Calculated properties

WTiV2Si4 (space group Pmm2)
functional: MACE-MPA-0 (machine-learned potential)
remark: doubtful: it relaxed to a cell whose proportions differ from the given one's by over 8%
volume: 13.7 Å³ per atom

Ga6SbBi5 (space group Pmm2), +1.6% uniaxial strain along [100]
functional: MACE-MPA-0 (machine-learned potential)
volume: 32.3 Å³ per atom

In3GaAs2Sb2 (space group Cm), -1.2% biaxial strain in the (010) plane
functional: DFT (LDA)
volume: 28.7 Å³ per atom

Li6O2ClBr (space group P4/mmm), +2% biaxial strain in the (001) plane
functional: DFT (r2SCAN)
volume: 12.2 Å³ per atom

Pb3Zr2SnO9 (space group P4/mmm), at 3 GPa
functional: DFT-PBEsol
volume: 13.8 Å³ per atom

Pb2BiNbO6 (space group P4/mmm), at 2 GPa
functional: DFT-PBEsol
volume: 14.8 Å³ per atom

Co4S5F3 (space group Imm2)
functional: DFT-PBE
volume: 14.1 Å³ per atom

gamma-TiCu, at 20 GPa
functional: PET-MAD-S 1.6 (machine-learned potential)
volume: 12.5 Å³ per atom
expt.: TiCu (P4/nmm) at ambient pressure: volume = 14.22 Å³/atom (diffraction)